Calculated properties

At the DFT-r2SCAN level, TbCo2In (No. 51) (remark: 4f moments left out; the magnetic order is undecided) shows a largest atomic moment of 1.91 μB, a magnetisation of 0.00 T, a size of the spin polarisation at Fermi level of 0.0 % and a lead of parallel spins over the best other order of -2 meV per magnetic atom.

At the DFT-r2SCAN level, UCo (Pm-3m) shows a largest atomic moment of 2.24 μB, a magnetisation of 0.50 T and a size of the spin polarisation at Fermi level of 52 %.

At the DFT-PBE level, LaCoSi (No. 129) shows a largest atomic moment of 0.41 μB, a magnetisation of 0.06 T, a size of the spin polarisation at Fermi level of 36 % and a lead of parallel spins over the best other order of 1 meV per magnetic atom.

According to r²SCAN+rVV10, CrMn (Pm-3m) has a largest atomic moment of 3.68 μB, a magnetisation of 0.32 T and a size of the spin polarisation at Fermi level of 7 %.

At the DFT-r2SCAN level, YRu2 (No. 227) (remark: the magnetic order is undecided) shows a largest atomic moment of 0.24 μB, a magnetisation of 0.08 T, a size of the spin polarisation at Fermi level of 42 % and a lead of parallel spins over the best other order of 4 meV per magnetic atom.

At the DFT-r2SCAN level, AuBe5-type ZrNi5 (No. 216) shows a largest atomic moment of 0.70 μB, a magnetisation of 0.25 T, a size of the spin polarisation at Fermi level of 61 % and a lead of parallel spins over the best other order of 63 meV per magnetic atom.

In the lab, CaFeO3 (Pnma) shows an ordered moment of 3.5 μB (for Fe, the larger of two Fe moments, in a spiral model, at 15 K, by neutron diffraction, on a powder). At the r²SCAN+U level, CaFeO3 (No. 74) shows a largest atomic moment of 3.48 μB, a magnetisation of 0.87 T, a size of the spin polarisation at Fermi level of 100 % and a lead of parallel spins over the best other order of 18 meV per magnetic atom.

At the r²SCAN+rVV10 level, LuThSb (No. 139) (remark: the magnetic order is undecided) shows a largest atomic moment of 0.16 μB, a magnetisation of 0.00 T, a size of the spin polarisation at Fermi level of 0.0 % and a lead of parallel spins over the best other order of -1.5 meV per magnetic atom.

At the DFT-r2SCAN level, PuAl4 (No. 139) shows a largest atomic moment of 5.29 μB, a magnetisation of 0.00 T, a size of the spin polarisation at Fermi level of 0.0 % and a lead of parallel spins over the best other order of -52 meV per magnetic atom.

At the rev-vdW-DF2 level, Sr2HI2 (R3m) shows a largest atomic moment of 0.06 μB.

According to DFT-r2SCAN, Mn3Ni4Sb3 (No. 44) has a largest atomic moment of 3.91 μB, a magnetisation of 0.92 T, a size of the spin polarisation at Fermi level of 6 % and a lead of parallel spins over the best other order of 100 meV per magnetic atom.

According to DFT-r2SCAN, U2Co3Ge (No. 194) (remark: the magnetic order is undecided) has a largest atomic moment of 0.98 μB, a magnetisation of 0.00 T and a size of the spin polarisation at Fermi level of 0.0 %.

At the DFT-r2SCAN level, VAlB4 (P6/mmm) shows a largest atomic moment of 0.66 μB, a magnetisation of 0.00 T, a size of the spin polarisation at Fermi level of 0.0 % and a lead of parallel spins over the best other order of -19.8 meV per magnetic atom.

According to r²SCAN+rVV10, CrOBr (No. 59) (remark: the magnetic order is undecided) has a largest atomic moment of 2.44 μB, a magnetisation of 0.67 T and a lead of parallel spins over the best other order of 0.0 meV per magnetic atom.

According to DFT-PBE, BaSc3Sb2 (No. 129) has a largest atomic moment of 0.23 μB, a magnetisation of 0.00 T, a size of the spin polarisation at Fermi level of 0.0 % and a lead of parallel spins over the best other order of -2 meV per magnetic atom.

According to DFT-r2SCAN, Er2MgCo2 (No. 65) (remark: 4f moments left out) has a largest atomic moment of 1.49 μB, a magnetisation of 0.00 T, a size of the spin polarisation at Fermi level of 0.0 % and a lead of parallel spins over the best other order of -36 meV per magnetic atom.

At the DFT-r2SCAN level, BaSc2Ti3Ru4 (No. 129) shows a largest atomic moment of 0.12 μB, a magnetisation of 0.03 T, a size of the spin polarisation at Fermi level of 1 % and a lead of parallel spins over the best other order of 41 meV per magnetic atom.

According to r²SCAN+U, Bi2MnO6 (No. 149) has a largest atomic moment of 2.63 μB, a magnetisation of 0.00 T and a lead of parallel spins over the best other order of -12 meV per magnetic atom.

According to r²SCAN+U, LiCrGeO4 (No. 26) has a largest atomic moment of 2.41 μB, a magnetisation of 0.00 T and a lead of parallel spins over the best other order of -33.8 meV per magnetic atom.

At the DFT-r2SCAN level, NpAl2Si2 (P-3m1) shows a largest atomic moment of 3.70 μB and a size of the spin polarisation at Fermi level of 27 %.

At the DFT-r2SCAN level, EuPdCd (No. 62) shows a largest atomic moment of 6.81 μB, a magnetisation of 1.18 T, a size of the spin polarisation at Fermi level of 38 % and a lead of parallel spins over the best other order of 5 meV per magnetic atom.

Experiment gives NiS2 (phase not stated) an ordered moment of 1.17 μB (for Ni, composite of 1.0 and 0.6 muB components, below weak-ferromagnetic transition, non-unique structure, neutron diffraction). At the DFT-r2SCAN level, NiS2 (No. 58) shows a largest atomic moment of 1.28 μB, a magnetisation of 0.00 T and a lead of parallel spins over the best other order of -133 meV per magnetic atom.

At the r²SCAN+rVV10 level, NiTi2S4 (No. 12) shows a largest atomic moment of 0.79 μB and a magnetisation of 0.02 T.

According to DFT-r2SCAN, perovskite-type CeRh3B (remark: the magnetic order is undecided) has a largest atomic moment of 0.30 μB, a magnetisation of 0.03 T, a size of the spin polarisation at Fermi level of 87 % and a lead of parallel spins over the best other order of 3 meV per magnetic atom.